Formula & Space group & Case & Theory & Result & observed \\
\hline
tungsten niobium carbide (W2NbC3) & Immm & - & AM05 & near-Fermi-level density of states (DOS, window half-width ≈ 0.2 eV) 0.450 states/eV per atom & - \\
anatase titanium(IV) oxide & - & under 12 GPa & GW (G0W0 from PBE) & computed Eg (direct) 3.962 eV & TiO2 (anatase, I41/amd) at ambient pressure: smallest direct gap = 3.98 eV (experiment quoted from earlier work) \\
zinc manganese oxide (Zn2Mn3O5) & I4/mmm & with the lattice vectors of Cd2Mn3O5 & DFT-PBEsol & average nearest-neighbor distance 2.217 angstrom; ⟨dNN⟩ (Zn site, 6-fold coordination) 2.266 angstrom & - \\
tantalum niobium oxide (TaNbO5) & Pmn21 & [001] axis strained uniaxially by +2% & PET-MAD-S 1.6 (machine-learned potential) & volume 14.0 A^3/atom & - \\
TaSi3C4 & P3m1 & - & PET-MAD-S 1.6 (machine-learned potential) & volume 11.3 A^3/atom & - \\
vanadium tungsten molybdenum carbide (VW2Mo3C6) & P3m1 & - & revTPSS & near-Fermi-level density of states (DOS, window half-width ≈ 0.4 eV) 0.324 states/eV per atom & - \\
ordered Ta0.25Nb0.75N & R-3m & under 1.5 GPa & DFT (LDA) & near-Fermi-level density of states (DOS, window half-width ≈ 0.2 eV) 0.453 states/eV per atom & - \\
manganese tantalum oxide (Mn3Ta2O8) & C2/c & - & PBE+U & volume 13.6 A^3/atom & Mn3Ta2O8 (I41/a): volume = 11.81 Å³/atom (100 K, diffraction) \\